Computed values

formula, symmetry, case, observed, theory, volume [Å³ per atom]
rock-salt lutetium monobismuthide, -, -, -, GGA-PBEsol, 29
Co2Ag3Cu, P2/m, -, -, PET-OMat-S (machine-learned potential), 15
LiPt6Pd, P4/mmm, -, -, PET-OMat-S (machine-learned potential), 15
NaSb, P21/c, uniaxial strain ε = +3% along [100], unstrained NaSb (P21/c): volume = 29.80 Å³/atom (diffraction), GGA-PBE, 31
ordered Hf0.5Zr0.5O2, Pc, -0.5% isotropic strain within the (001) plane, -, PET-OMAD-S+D3(BJ) (machine-learned potential), 11
Ta2WCN2, Pm, -, -, SevenNet-l3i5 (machine-learned potential), 12
AsGa2AlN4, P-4m2, -, -, GGA-PBEsol, 12
BaPbSn2O6, Amm2, +2% isotropic strain within the (001) plane, -, optB88-vdW, 15
CoAgCu, Imm2, at p = 6 GPa, -, GGA-PBEsol, 12
Ga2Al3P4As, R3m, -, -, MACE-MPA-0 (machine-learned potential), 21
ordered Ta0.5Nb0.5Al5, P312, -, -, r²SCAN, 16
GeZr2SiO8, Cmm2, -, -, GGA-PBE, 11
AlB2P3, Amm2, -, -, PBE+D3(BJ), 18
W2Mo, Cmme, +2.4% isotropic strain within the (001) plane, -, PET-MAD-S 1.6 (machine-learned potential), 16
gold dioxide, Fm-3m, -, -, PBE+D3(BJ), 11
rock-salt TaC, Fm-3m, at 3 GPa, TaC (Fm-3m) at ambient pressure: volume = 11.04 Å³/atom (diffraction), GGA-PBE, 11